When the (11$\bar{2}$0) face of HgCdSTe (R3m) (4.4 Å thin film) is calculated with HSE06, the theoretical minimum vertical band gap is 2.371 eV.

We ran LDA on a sheet of β-GaSe (P6$_3$/mmc) (N = 3 layers) and found that its theoretical minimum vertical band gap is 1.344 eV. In experiments on bulk GaSe (P63/mmc), the smallest direct gap is 1.97 eV (powder, diffuse reflectance).

We ran r2SCAN+D3(BJ) on a sheet of GaTe (R3m) (4 layers) and found that its theoretical minimum vertical band gap is 1.247 eV. Measurements on GaTe (P63/mmc) find a smallest direct gap of 1.45 eV (film, optical transmission).

When the (110) face of GaAs (4.0 Å thin film) is calculated with HSE06@PBE, the theoretical minimum vertical band gap is 2.402 eV. Measurements on bulk GaAs (zincblende, F-43m) find a band gap of 1.5 eV.

When the (11-20) surface of Ga2AlP2As (P3m1) (5.9 Å film) is calculated with HSE06@PBE, the theoretical minimum vertical band gap is 1.269 eV.

When a sheet of MoWS$_3$Se (Cm) (N = 3 layers) is calculated with PBEsol, the theoretical minimum vertical band gap is 0.915 eV.

We ran PBEsol+D3(BJ) on RbAsF6 (R-3) and found that its theoretical minimum vertical band gap is 5.551 eV.

We ran PBE0@PBE on a (010) slab of AlGaIn2As3P (Cm) (film thickness 4.1 Å) and found that its theoretical minimum vertical band gap is 3.230 eV.

We ran PBE+D3 on the (100) surface of orthorhombic MgSiN2 (Pna21) (5.3 Å film) and found that its theoretical minimum vertical band gap is 2.461 eV. Measurements on MgSiN2 (Pna21) find a smallest direct gap of 6.35 eV (film, optical transmittance).

We ran HSE06 on SnZrS$_4$ (P2/m) and found that its theoretical minimum vertical band gap is 1.332 eV.

We ran HSE06@PBE on MgSnO3 (C2/m) and found that its theoretical minimum vertical band gap is 3.421 eV.

We ran r2SCAN+D3(BJ) on MgSn2O3 (Cmc21) and found that its theoretical minimum vertical band gap is 1.891 eV.

When the (10-10) surface of Sn3SSe2 (P-3m1) (7.2 Å film) is calculated with LDA, the theoretical minimum vertical band gap is 0.700 eV.

When the (010) face of Ge$_2$N$_2$O (Cmc2$_1$) (11.7 Å thin film) is calculated with HSE06@PBE, the theoretical minimum vertical band gap is 3.011 eV.

When the (101) face of Bi$_2$O$_2$Se (I4/mmm) (3.7 Å thin film) is calculated with HSE06@PBE, the theoretical minimum vertical band gap is 2.652 eV.

When Cd4HgTe5 (Imm2) is calculated with HSE06@PBE, the theoretical minimum vertical band gap is 1.089 eV. As measured, Cd4HgTe5 (alloy, F-43m) has a band gap of 1.05 eV (300 K, optical transmission).

When a sheet of Ge2BiSb3Te8 (Pm) (1 layer) is calculated with r²SCAN, the theoretical minimum vertical band gap is 0.671 eV.

When rutile GeO$_2$ (P4$_2$/mnm) is calculated with PBE0@PBE, the theoretical minimum vertical band gap is 4.301 eV. As measured, it has a band gap of 4.6 eV (rutile, single crystal, spectroscopic ellipsometry).

We ran HSE06@PBE on the (100) face of ZnSiO$_3$ (C2/m) (11.8 Å thin film) and found that its theoretical minimum vertical band gap is 3.078 eV.

We ran PBE0@PBE on a sheet of Sb2Se3 (Pnma) (1 layer) and found that its theoretical minimum vertical band gap is 1.986 eV. Experiment gives bulk Sb2Se3 (Pnma) a smallest direct gap of 1.22 eV.

We ran HSE06 on the (11$\bar{2}$0) face of Y$_3$C$_2$Br (P$\bar{3}$m1) (7.2 Å thin film) and found that its theoretical minimum vertical band gap is 1.020 eV.

We ran LDA on the (110) surface of 3C-SiC (F-43m) (15.5 Å film, hydrogen-capped) and found that its theoretical minimum vertical band gap is 1.654 eV. When bulk SiC (3C, F-43m) is measured, the smallest direct gap is 6.0 eV (298 K).

When SnGeO4 (Pmn21) is calculated with PBEsol+D3(BJ), the theoretical minimum vertical band gap is 0.473 eV.

We ran r²SCAN on the (11-20) surface of Ga2NP (R3m) (3.5 Å film) and found that its theoretical minimum vertical band gap is 2.835 eV.